DFT results

Crystal & Symmetry & observed & Theory & Remark & Result \\
\hline
Rb₃NaGe₄ & P-4m2 & - & HSE06 hybrid DFT & - & calculated direct band gap 0.91 eV \\
Ba₄N₂IBr & R-3m & - & HSE06 hybrid DFT & - & calculated direct band gap 1.91 eV \\
zircon-type ScPO₄ & - & density = 3.7 g/cm³ (tetragonal) & HSE06 hybrid DFT & - & calculated direct band gap 6.99 eV; ρ 3.69 g/cc; ΔE vs. competing phases -121 meV atom⁻¹ \\
TlSnS & P-3m1 & - & HSE06 hybrid DFT & - & calculated direct band gap 0.46 eV \\
RbSe & P-62m & - & HSE06 hybrid DFT & - & calculated direct band gap 2.19 eV \\
TiSiS₄ & I-4 & - & HSE06 hybrid DFT & - & calculated direct band gap 2.53 eV \\
CaGaCl3 & R3c & - & r2SCAN meta-GGA & - & calculated direct band gap 4.60 eV \\
Bi4O7 & P-1 & band gap = 1.82 eV (powder, UV-vis diffuse reflectance) & HSE06 hybrid DFT & - & calculated direct band gap 2.29 eV; calculated band gap with SOC 2.13 eV \\
WMo₂Te₆ & R3m & - & HSE06+D3 & - & calculated direct band gap 1.42 eV; ρ 8.98 g/cc; ΔE vs. competing phases 25 meV atom⁻¹ \\
Bi₃TeBr₇ & R3m & - & HSE06+D3 & - & calculated direct band gap 2.77 eV; ρ 5.83 g/cc; ΔE vs. competing phases 19 meV atom⁻¹ \\
K2Be2TeS4 & Cccm & - & HSE06 hybrid DFT & - & calculated direct band gap 2.50 eV \\
NaLuO₂ & R-3m & - & HSE06 hybrid DFT & - & calculated direct band gap 5.49 eV; ρ 7.22 g/cc; ΔE vs. competing phases -131 meV atom⁻¹ \\
RbSO₃Br & P-3m1 & - & HSE06 hybrid DFT & - & calculated direct band gap 5.44 eV \\
Cs₂ZrI₆ & P-3m1 & - & HSE06 hybrid DFT & - & calculated direct band gap 2.61 eV \\
KTi₃NbO₉ & Pmn2₁ & - & HSE06 hybrid DFT & - & calculated direct band gap 4.37 eV \\
Rb₇CaLu₆F₂₇ & R3 & - & HSE06 hybrid DFT & - & calculated direct band gap 7.58 eV \\
K₂HgO₂ & I4/mmm & - & HSE06 hybrid DFT & - & calculated direct band gap 3.71 eV \\
chalcopyrite ZnSnP₂ & - & band gap = 1.45 eV (298 K), density = 4.527 g/cm³ (chalcopyrite, X-ray) & HSE06 hybrid DFT & - & calculated direct band gap 1.69 eV; ρ 4.48 g/cc; ΔE vs. competing phases -19 meV atom⁻¹ \\
cinnabar-type HgSe & - & HgSe (F-43m): band gap = 0.0 eV (zero-gap material) & HSE06 hybrid DFT & - & calculated direct band gap 1.33 eV \\
B3 BeTe & - & smallest direct gap = 4.1 eV (298 K), density = 5.09 g/cm³ & HSE06 hybrid DFT & - & calculated direct band gap 4.47 eV; ρ 5.07 g/cc; ΔE vs. competing phases -500 meV atom⁻¹ \\
AsP & R3m & AsP (alloy, Cmce): band gap = 0.23 eV (FTIR absorption) & r2SCAN meta-GGA & - & calculated direct band gap 1.98 eV \\
NaSbSe₂ & R-3m & NaSbSe2 (Fm-3m): band gap = 1.3 eV (298 K, approximate) & HSE06 hybrid DFT & - & calculated direct band gap 1.41 eV \\
MoSb2O6 & Fmm2 & - & HSE06 hybrid DFT & - & calculated direct band gap 3.26 eV \\
DyOCl & P4/nmm & - & HSE06 hybrid DFT & 4f levels left out & calculated direct band gap 6.42 eV \\
BaCa(O₂)₂ & C2/m & - & HSE06 hybrid DFT & - & calculated direct band gap 4.12 eV \\
CsInTiCl₆ & F-43m & - & HSE06 hybrid DFT & - & calculated direct band gap 2.02 eV \\
CsLiHfSe3 & Cmcm & - & HSE06 hybrid DFT & - & calculated direct band gap 1.98 eV \\
Sr₂PbO₄ & I4/mmm & Sr2PbO4 (orthorhombic Pbam): band gap = 1.75 eV (powder, 300 K, UV-Vis diffuse reflectance) & HSE06 hybrid DFT & - & calculated direct band gap 3.32 eV; ρ 6.59 g/cc; ΔE vs. competing phases 83 meV atom⁻¹ \\
CdZnGeS4 & I-4 & - & HSE06 hybrid DFT & - & calculated direct band gap 3.04 eV; ρ 3.96 g/cc; ΔE vs. competing phases 23 meV atom⁻¹ \\
RbBrO₃ & R3m & - & HSE06 hybrid DFT & - & calculated direct band gap 5.24 eV \\
Li₂InGaO₄ & I-4 & - & HSE06 hybrid DFT & - & calculated direct band gap 3.94 eV; ρ 4.61 g/cc \\
Ba5O4S & C2/m & - & rev-vdW-DF2 & - & calculated direct band gap 2.10 eV \\